Computed values

SnHfO3 (R3m, #160), -4.5% biaxial strain in the (0001) plane
functional: PET-OMAD-S (machine-learned potential)
volume: 13.5 Å³ per atom

Zn5Si (P-62m, #189), on the lattice of Cu5Si
functional: SOGGA11
remark: doubtful
density of states within about 0.2 eV of the Fermi level: 0.307 states/eV per atom

CdSnPAs (I212121), -2% biaxial strain in the (100) plane
functional: N12
energy relative to the unstrained cell: 5.812 meV/atom
mean in-plane stress, positive in tension: -1.704 GPa

PbO (Pmn21), on the lattice of SnO
functional: r²SCAN+rVV10
mean distance to the nearest neighbour: 2.227 Å
mean distance from the Pb site to its 3 nearest neighbours: 2.263 Å

InGa5Bi6 (P3m1), -3% biaxial strain in the (0001) plane
functional: HSE
calculated band gap: 0.00 eV

Sr3SSe2 (P-3m1, #164), -0.5% uniaxial strain along [1-100]
functional: HSE
calculated smallest direct gap: 3.706 eV
energy relative to the unstrained cell: 0.158 meV/atom
uniaxial stress, positive in tension: -0.341 GPa

V3Mo5 (P4/mmm), at 4 GPa
functional: r²SCAN
remark: without LO-TO splitting
highest zone-center phonon: 317 cm⁻¹

Cu3Ag (I4/mmm, #139), on the lattice of Cu3In
functional: HSEsol
density of states within about 0.2 eV of the Fermi level: 0.237 states/eV per atom
mean Fermi velocity: 13.62 10⁵ m/s

WNbC2 (R3m, #160)
functional: PET-OMat-S (machine-learned potential)
remark: without LO-TO splitting
highest zone-center phonon: 683 cm⁻¹

TaNbTiN3 (Amm2, #38)
functional: r²SCAN
volume: 10.5 Å³ per atom

CaCuAgIn (F-43m, #216)
functional: HSE
calculated band gap: 0.00 eV

Nb8AsP7 (Cmm2, #35)
functional: GGA-PBEsol
density of states within about 0.4 eV of the Fermi level: 0.256 states/eV per atom
shear modulus (Hill average): 114.0 GPa
Young's modulus (Hill average): 287.4 GPa
Poisson's ratio (Hill average): 0.260
longitudinal speed of sound in a polycrystal: 7.183 km/s
transverse speed of sound in a polycrystal: 4.089 km/s

RbAgH2I4 (I222, #23)
functional: r²SCAN+D3(BJ)
lowest optical phonon at the zone centre (negative if imaginary): 18.67 cm⁻¹
mean electronic relative permittivity: 3.873
long-wavelength refractive index (mean over directions): 1.968

K4ZnSb2 (R-3m, #166), -2% biaxial strain in the (10-10) plane
functional: HSE
remark: without LO-TO splitting
highest zone-center phonon: 287 cm⁻¹

Li2BaBiP (I4mm)
functional: r²SCAN
volume: 24.4 Å³ per atom

Ba4AuZn (P4/mmm, #123), on the lattice of Ba4CuZn
functional: r²SCAN
remark: without LO-TO splitting
highest zone-center phonon: 108 cm⁻¹

RuB2 (Pmmn), -0.5% biaxial strain in the (010) plane
functional: r²SCAN
volume: 8.9 Å³ per atom
experimental value: unstrained RuB2 (Pmmn): volume = 8.97 Å³/atom (diffraction)

HgZn3Se3Te (P3m1, #156)
functional: PET-OMat-S (machine-learned potential)
bulk modulus: 47 GPa

AuAgCl6 (R-3, #148), -1% biaxial strain in the (0001) plane
functional: PBEsol+D3(BJ)-ATM
lowest optical phonon at the zone centre (negative if imaginary): 58.73 cm⁻¹

VW (Pm-3m, #221)
functional: r²SCAN
density of states within about 0.2 eV of the Fermi level: 0.819 states/eV per atom
mean Fermi velocity: 5.782 10⁵ m/s
Drude plasma energy (mean over directions): 7.819 eV
resistivity times mean free path, ρλ (mean over directions): 5.675 10⁻¹⁶ Ω m²

Li2CdSiSe2STe (Cm), +0.8% biaxial strain in the (001) plane
functional: HSE
calculated band gap: 2.46 eV

Al4PAs3 (R3m)
functional: GGA-PBEsol
lowest optical phonon at the zone centre (negative if imaginary): 58.84 cm⁻¹
mean electronic relative permittivity: 9.213
mean lattice thermal conductivity at 300 K: 46.48 W/(m K)
lattice thermal conductivity across the c axis at 300 K: 51.42 W/(m K)
mean lattice thermal conductivity at 300 K with a single isotope of each element: 46.48 W/(m K)
long-wavelength refractive index (mean over directions): 3.035

Sc2Zr2Cu (I4/mmm)
functional: GGA-PBEsol
lowest optical phonon at the zone centre (negative if imaginary): 80.01 cm⁻¹
resistivity from phonons at 300 K (in the basal plane): 70.50 μΩ cm
resistivity from phonons at 300 K (along c): 118.7 μΩ cm
electron-phonon coupling constant λ: 1.024
electrons' mean free path at 300 K: 1.626 nm

MgZnSe2 (R-3m, #166)
functional: GGA-PBEsol
shear modulus (Hill average): 35.20 GPa
Young's modulus (Hill average): 90.90 GPa
elastic constant C11: 123.7 GPa
elastic constant C12: 51.80 GPa
elastic constant C13: 42.41 GPa